When HfLu (space group P6̄m2, hexagonal) is calculated with DFT (PBEsol), the lowest ω_opt(Γ) (< 0 if imaginary) is 70.24 cm^-1. We ran DFT (r2SCAN) on a sheet of ZrPI (+1% biaxial strain in its plane) and found that its lowest ω_opt(Γ) (< 0 if imaginary) is 81.53 cm^-1. When LaOBiS2 (space group P4/nmm) is calculated with vdW-DF-cx, the lowest ω_opt(Γ) (< 0 if imaginary) is 28.83 cm^-1. When KSrCO₃F (space group P6̄m2, hexagonal) is calculated with PBE+D3(BJ)-ATM, the lowest ω_opt(Γ) (< 0 if imaginary) is 69.83 cm^-1, the mean clamped-ion dielectric constant is 2.330, the long-wavelength index of refraction (isotropic average) is 1.526 and the refractive index difference ne − no is -0.119. Experimentally, it has a size of the birefringence of 0.1049 (at 1064 nm, refractive indices measured at five wavelengths). When AgCuPt (space group P3m1, trigonal) is calculated with PET-OMat-S (machine-learned potential), the lowest ω_opt(Γ) (< 0 if imaginary) is 65.22 cm^-1. When c-boron nitride ((111) biaxial strain, ε = -1.5%) is calculated with DFT (PBEsol), the lowest ω_opt(Γ) (< 0 if imaginary) is 1053 cm^-1, the mean clamped-ion dielectric constant is 4.599, the long-wavelength index of refraction (isotropic average) is 2.144 and the refractive index difference ne − no is 0.026. When unstrained BN (cubic, F-43m) is measured, the electronic permittivity is 4.5 (300 K). When unstrained BN (hexagonal layered (hBN), P63/mmc) is measured, the size of the birefringence is 0.9 (single crystal, at 250 nm, optically negative, imaging spectroscopic ellipsometry). When unstrained BN (zincblende, F-43m) is measured, the refractive index is 2.1 (300 K). When MnSe (space group P63/mmc) is calculated with DFT (PBE), the lowest ω_opt(Γ) (< 0 if imaginary) is 83.11 cm^-1. We ran PET-OMat-S+D3(BJ) (machine-learned potential) on SnPtS4 (space group P2/m) (at 4 GPa) and found that its lowest ω_opt(Γ) (< 0 if imaginary) is 104.3 cm^-1. When MnO (space group P42/mmc) is calculated with DFT (PBEsol) (remark: not the ground state), the lowest ω_opt(Γ) (< 0 if imaginary) is 204.0 cm^-1. We ran PET-MAD-S 1.6+D3(BJ) (machine-learned potential) on Sc2GaB3N6 (space group Cm) and found that its lowest ω_opt(Γ) (< 0 if imaginary) is -101.2 cm^-1. When Cu₂AgAl (space group Fm3̄m, cubic) is calculated with EAM (force field), the lowest ω_opt(Γ) (< 0 if imaginary) is 143.4 cm^-1. When Mg₃CdZn₂Se₆ (space group P3m1, trigonal) (+3.38% [11̄00]/[0001] shear strain) is calculated with DFT (PBE), the lowest ω_opt(Γ) (< 0 if imaginary) is 24.10 cm^-1. We ran MACE-MPA-0 (machine-learned potential) on wurtzite indium monoantimonide ((112̄0) biaxial strain, ε = +0.5%) and found that its lowest ω_opt(Γ) (< 0 if imaginary) is 35.49 cm^-1. When Zn₂PI (space group P3m1, trigonal) is calculated with DFT (LDA), the lowest ω_opt(Γ) (< 0 if imaginary) is 38.48 cm^-1. We ran PET-OMat-S (machine-learned potential) on Sn5SSe4 (space group R-3m) and found that its lowest ω_opt(Γ) (< 0 if imaginary) is -39.08 cm^-1. We ran PET-OMat-S (machine-learned potential) on ZrVSi₂ (space group Pmn2₁, orthorhombic) and found that its lowest ω_opt(Γ) (< 0 if imaginary) is 161.0 cm^-1.